[HSE06@PBE] PbSbO₂Br (I4mm), (1 0 0) surface plane, 7.9 Å film: calculated band gap = 2.88 eV; vs observed: bulk PbSbO2Br (alloy, I4/mmm): band gap 2.67 eV (UV/Vis diffuse reflectance)
[DFT (r2SCAN)] corundum-type In₂O₃ (R3̄c): calculated band gap = 1.79 eV; vs observed: optical gap 3.7 eV (corundum (α))
[hybrid DFT (HSE06)] Na₄Br₃Cl (Pm3̄m): calculated band gap = 5.67 eV
[DFT-PBE] IrTe₂, (100)-oriented film, about 10 Å thick, with S for the outermost Te: calculated band gap = 0.00 eV
[revPBE] AgCuIn4 (I422): calculated band gap = 0.00 eV
[LDA (VWN)] Cu (Fm-3m), (110) surface, 5.0 Å film: calculated band gap = 0.00 eV; vs observed: bulk Cu (Fm-3m): band gap 0 eV (a metal, no gap)
[DFT (r2SCAN)] AlN (Fm3̄m), (0 0 1) surface plane, 18.2 Å film: calculated band gap = 3.87 eV; vs observed: bulk AlN (phase not stated): band gap 6.2 eV (298 K, second group's measurement, ±0.1 eV, optical absorption)
[DFT-PBE] CeNi2SiGe (I4mm), (100) surface, 4.1 Å film: calculated band gap = 0.00 eV